{"compound": "LiCa₂NTe", "space_group": "P4/mmm", "method": "PET-MAD-S 1.6+D3(BJ) (machine-learned potential)", "remark": "without LO-TO splitting", "ω_max(Γ) [cm^-1]": 414}
{"compound": "stannite Cu₂CdGeS₄", "method": "PBEsol", "remark": "without LO-TO splitting", "ω_max(Γ) [cm^-1]": 369, "experiment": "Cu2CdGeS4 (Pmn21): highest zone-centre phonon 388 cm⁻¹ (powder, 295 K, micro-Raman)"}
{"compound": "HfRu2Si2", "space_group": "I4/mmm", "method": "PBEsol", "remark": "without LO-TO splitting", "ω_max(Γ) [cm^-1]": 520}
{"compound": "MgCd₃Hg₂Te₆", "space_group": "P3m1", "method": "r²SCAN", "remark": "without LO-TO splitting", "ω_max(Γ) [cm^-1]": 260}
{"compound": "CdHg₅S₂Se₄", "space_group": "P1", "system": "+1% biaxial strain in the (001) plane, other dimensions held", "method": "r²SCAN", "remark": "without LO-TO splitting", "ω_max(Γ) [cm^-1]": 254}
{"compound": "Ba2NiAgN", "space_group": "P4/mmm", "method": "SevenNet-0 (machine-learned potential)", "remark": "without LO-TO splitting", "ω_max(Γ) [cm^-1]": 719}
{"compound": "CaHgAsCl", "space_group": "R-3m", "method": "PET-OMAD-S+D3(BJ) (machine-learned potential)", "remark": "without LO-TO splitting", "ω_max(Γ) [cm^-1]": 238}
{"compound": "Al₂TeSe", "space_group": "P6̄m2", "method": "LDA", "remark": "without LO-TO splitting", "ω_max(Γ) [cm^-1]": 461}
{"compound": "Zn₄SSe₃", "space_group": "Cm", "method": "PBEsol", "remark": "without LO-TO splitting", "ω_max(Γ) [cm^-1]": 294}
{"compound": "SrPtSeO6", "space_group": "P312", "method": "PBEsol", "remark": "without LO-TO splitting", "ω_max(Γ) [cm^-1]": 692}
{"compound": "CdSnS₂", "space_group": "P4/mmm", "method": "r²SCAN", "remark": "without LO-TO splitting", "ω_max(Γ) [cm^-1]": 189}
{"compound": "Co₄Ti₃Fe", "space_group": "Im3̄m", "method": "PBEsol", "remark": "without LO-TO splitting", "ω_max(Γ) [cm^-1]": 314}
{"compound": "Mo₃Rh₂Pt", "space_group": "P4/mmm", "method": "SevenNet-0 (machine-learned potential)", "remark": "without LO-TO splitting", "ω_max(Γ) [cm^-1]": 207}
{"compound": "CdLa₃O", "space_group": "Pm3̄m", "system": "+2% uniaxial strain along [110], other dimensions held", "method": "optB88-vdW", "remark": "without LO-TO splitting", "ω_max(Γ) [cm^-1]": 338}
{"compound": "HgZn₃SeTe₃", "space_group": "R3m", "system": "at 2 GPa", "method": "r²SCAN", "remark": "without LO-TO splitting", "ω_max(Γ) [cm^-1]": 226}
{"compound": "Cu₂HgTiSSe₃", "space_group": "Cm", "system": "+1.5% shear strain between [001] and [010]", "method": "SevenNet-l3i5+D3(BJ) (machine-learned potential)", "remark": "without LO-TO splitting", "ω_max(Γ) [cm^-1]": 411}
{"compound": "TiNbC₂", "space_group": "P6̄m2", "method": "PBEsol", "remark": "without LO-TO splitting", "ω_max(Γ) [cm^-1]": 663}
{"compound": "Ba2AuInO4", "space_group": "P4/mmm", "method": "MACE-MPA-0 (machine-learned potential)", "remark": "without LO-TO splitting", "ω_max(Γ) [cm^-1]": 619}
{"compound": "Cd₂Hg₃Te₅", "space_group": "R3m", "system": "-1% biaxial strain in the (0001) plane", "method": "SevenNet-l3i5 (machine-learned potential)", "remark": "without LO-TO splitting", "ω_max(Γ) [cm^-1]": 139}
{"compound": "D019 TiAl₃", "method": "r²SCAN", "remark": "without LO-TO splitting", "ω_max(Γ) [cm^-1]": 369}
{"compound": "AgBC₄N₄", "space_group": "P4̄3m", "system": "-3% uniaxial strain along [001], other dimensions held", "method": "PBEsol", "remark": "without LO-TO splitting", "ω_max(Γ) [cm^-1]": 2285}
{"compound": "ScInCO", "space_group": "R3̄m", "method": "r²SCAN", "remark": "without LO-TO splitting", "ω_max(Γ) [cm^-1]": 589}
{"compound": "TaNi₂Sn", "space_group": "Fm3̄m", "method": "PET-OMat-S (machine-learned potential)", "remark": "without LO-TO splitting", "ω_max(Γ) [cm^-1]": 178}
{"compound": "CaAu₂AgZn₂", "space_group": "P3̄m1", "system": "-1% biaxial strain in the (0001) plane", "method": "r²SCAN", "remark": "without LO-TO splitting", "ω_max(Γ) [cm^-1]": 187}